(H3O)2KAlF6 (Pa-3): calculated and measured properties

Volume: calculated: r2SCAN 9.95 Å³/atom | measured: 10.10 Å³/atom (diffraction); 10.10 Å³/atom (diffraction)